Computed values

BiSnCuAu [P2/m], -1.6% uniaxial deformation along [010] / MACE-MPA-0 (machine-learned potential) / mean atomic volume 22.8 Å3/atom
Cu2Al3 [P-3m1], +1.6% biaxial strain in the (0001) plane / PBE / mean atomic volume 15.4 Å3/atom
Zn$_2$Hg$_2$CdTe$_5$ [Imm2] / r2SCAN / mean atomic volume 32.6 Å3/atom
GeSi$_2$N$_4$ [Pm], +1% (001) biaxial strain / PBE / mean atomic volume 11.4 Å3/atom
HfWO4 [Cmmm], -1.5% biaxial strain in the (001) plane / PBE / mean atomic volume 12.1 Å3/atom
rock salt LaAs [Fm-3m], +4.5% (001) biaxial strain / SevenNet-l3i5 (machine-learned potential) / mean atomic volume 31.8 Å3/atom; vs measured: unstrained LaAs (Fm-3m): volume 29.09 Å³/atom (diffraction)
VWTaTiC$_2$ [Pm] / MACE-MPA-0 (machine-learned potential) / mean atomic volume 12.6 Å3/atom
Zn$_2$SrBaO$_2$S$_2$ [Amm2], -1.5% (001) biaxial strain / PBEsol / mean atomic volume 17.7 Å3/atom
AlB2-type HfB$_2$ / r2SCAN / mean atomic volume 9.9 Å3/atom; vs measured: volume 9.90 Å³/atom (diffraction)
Ru$_2$TaTi [P4/mmm] / PBEsol / mean atomic volume 14.8 Å3/atom
Zr$_3$N$_4$ [Fd-3m] / MACE-MPA-0+D3(BJ) (machine-learned potential) / mean atomic volume 13.5 Å3/atom; vs measured: Zr3N4 (I-43d): volume 10.94 Å³/atom (diffraction)
CoMgO$_2$ [P3m1] / vdW-DF-cx (remark: not the ground state) / mean atomic volume 11.8 Å3/atom
Al$_8$NiLa$_2$ [P4/mmm] / PBE / mean atomic volume 20.0 Å3/atom
ordered BeI$_{1.25}$Br$_{0.75}$ [P1], -1% (001) biaxial strain / r²SCAN+D3(BJ) / mean atomic volume 31.6 Å3/atom
cubic TiBaO$_3$ [Pm-3m] / optB88-vdW / mean atomic volume 13.1 Å3/atom; vs measured: volume 12.87 Å³/atom (diffraction)
MgFeO$_2$ [C2/m] / MACE-MPA-0 (machine-learned potential) (remark: not the ground state) / mean atomic volume 10.4 Å3/atom
ordered Si$_{2.5}$Ge$_{0.5}$C$_2$ [I-4m2], +0.5% uniaxial deformation along [001] / PBEsol / mean atomic volume 11.9 Å3/atom
Cr3Mn3Bi2 [P-6m2] / PBE / mean atomic volume 15.8 Å3/atom
AlInAsSb [P3m1] / LDA / mean atomic volume 27.8 Å3/atom
TaSbSe$_5$ [I4mm] / PBE / mean atomic volume 47.0 Å3/atom
ordered CuIn$_{0.5}$Al$_{1.5}$ [Fmm2] / PET-OMat-S (machine-learned potential) / mean atomic volume 16.2 Å3/atom
ordered Sn$_{0.375}$Si$_{0.625}$ [Amm2] / MACE-MPA-0 (machine-learned potential) / mean atomic volume 25.6 Å3/atom
Zr$_2$SrPbO$_6$ [Amm2] / PBEsol / mean atomic volume 14.3 Å3/atom
BaZnAsF [P4/nmm], -1.6% uniaxial strain along [100] / PET-OMAD-S+D3(BJ) (machine-learned potential) / mean atomic volume 19.8 Å3/atom